Simulation summary

Q: What does HSE06@PBE give for In2GeSiO7 [Cm] (-1.5% biaxial strain in the (001) plane)?
A: The calculated band gap is 4.3 eV.

Q: What does HSE06@PBE give for SiAsCl [Ima2] (under 1.5 GPa pressure)?
A: The calculated band gap is 1.4 eV.

Q: What does revTPSS give for P2O3 [Fd-3m]?
A: The calculated band gap is 4.4 eV.

Q: What does r2SCAN give for Ge5SiN8 [I-4]?
A: The calculated band gap is 2.8 eV.

Task: estimate the PBEsol0 result for PbSnPBi [R3m].
Answer: calculated band gap 1.0 eV

Task: estimate the PBEsol result for ZnGeN2 [P2_1/c].
Answer: calculated band gap 1.6 eV
Measurements on ZnGeN2 (orthorhombic, Pna21) find a band gap of 3.3 eV (direct).

Task: estimate the r2SCAN result for a sheet of Bi2SSeTe.
Answer: calculated band gap 1.6 eV

Q: What does HSE06@PBE give for ZnMgTe2 [P-4m2]?
A: The calculated band gap is 2.4 eV.

Q: What does PBE give for rhombohedral Al4C3 (uniaxially strained by +2.4% along [1-100], zero transverse strain)?
A: The calculated band gap is 1.2 eV.
When unstrained Al4C3 (R-3m) is measured, the band gap is 2.3 eV (single crystal, optical absorption).

Task: estimate the PBEsol0 result for Ti2PbSiO8 [P3m1].
Answer: calculated band gap 4.0 eV

Q: What does PBE give for rutile SnO2 [P4_2/mnm]?
A: The calculated band gap is 0.3 eV.
As measured, it has a band gap of 3.7 eV (rutile).

Q: What does HSE06@PBE give for Zn2MgTe3 [P3m1]?
A: The calculated band gap is 2.2 eV.

Task: estimate the HSE06@PBE result for ZrAl2SrO6 [Imm2] (+1.6% biaxial (001) strain at constant perpendicular cell length).
Answer: calculated band gap 5.5 eV

Q: What does WC give for Al2Ta3Ti3C4 [P3m1]?
A: The calculated band gap is 0.0 eV.

Q: What does LDA give for a two-dimensional crystal of GaTe?
A: The calculated band gap is 1.4 eV.

Q: What does PBE give for Zn3HgSe2Te2 [Pmm2] (+1.5% uniaxial strain parallel to [100])?
A: The calculated band gap is 0.4 eV.